First-principles data

Crystal & Space group & Case & Method & Calculated band gap [eV] & observed \\
\hline
NiAs-type IrSn & No. 194 & +0.5% biaxial strain in the (11-20) plane & r2SCAN+SOC & 0.00 & - \\
Ag3Mg2BiO6 & No. 12 & on the lattice of Na3Mg2BiO6 & r²SCAN & 0.00 & - \\
MgZrZn & P4/nmm & - & HISS+SOC & 0.00 & - \\
PtCu4 & No. 87 & - & BEEF-vdW & 0.00 & - \\
TiTaMnNi & F-43m & on the lattice of TiTaMnIr & HSE & 0.00 & - \\
SrLaNi4 & F-43m & - & GGA-PBEsol & 0.00 & - \\
Zr5AlC2 & No. 187 & - & HSE & 0.00 & - \\
BaSn2O3 & No. 15 & - & HSE & 1.74 & - \\
BaGe2I6 & R-3m & - & HSE & 2.43 & - \\
KLaTi2O6 & C2/m & +2% uniaxial strain along [010] & CAM-B3LYP+SOC & 8.27 & - \\
Al2CoRh3Ni2 & No. 69 & - & AM05+SOC & 0.00 & - \\
Ca2Co3Ag & No. 166 & - & HSE & 0.00 & - \\
Sn2Si2CGe3 & No. 38 & - & HSE & 0.00 & - \\
BaPtIrGe2 & No. 119 & - & GGA-PBEsol & 0.00 & - \\
Sr2BN2H & No. 166 & on the lattice of Ba2BN2H & HSE & 3.44 & - \\
Cd2PbO4 & No. 12 & - & HSE & 1.19 & Cd2PbO4 (amorphous): optical gap = 1.8 eV \\
RbIO3 & No. 31 & on the lattice of CsIO3 & evGW0@r2SCAN & 4.93 & unstrained RbIO3 (R3m): optical gap = 4.0 eV (at an unstated temperature) \\
CaO2 & Cmcm & - & GGA-PBEsol & 2.39 & - \\
FeRh2In & No. 123 & at 9 GPa & PBEsol+DMFT & 0.00 & - \\
MgLa2HfO6 & No. 148 & - & r²SCAN & 4.95 & - \\
MgSnZn2O4 & No. 25 & - & r2SCAN+rVV10 & 1.57 & - \\
CaAl2Sb2 & No. 166 & - & GGA-PBEsol & 0.00 & - \\
CaCO3 & No. 155 & - & r²SCAN & 5.70 & - \\
MgZn2O3 & No. 115 & - & DFT-LDA & 1.21 & MgZn2O3 (alloy, P63mc): band gap = 3.99 eV (film, optical transmission) \\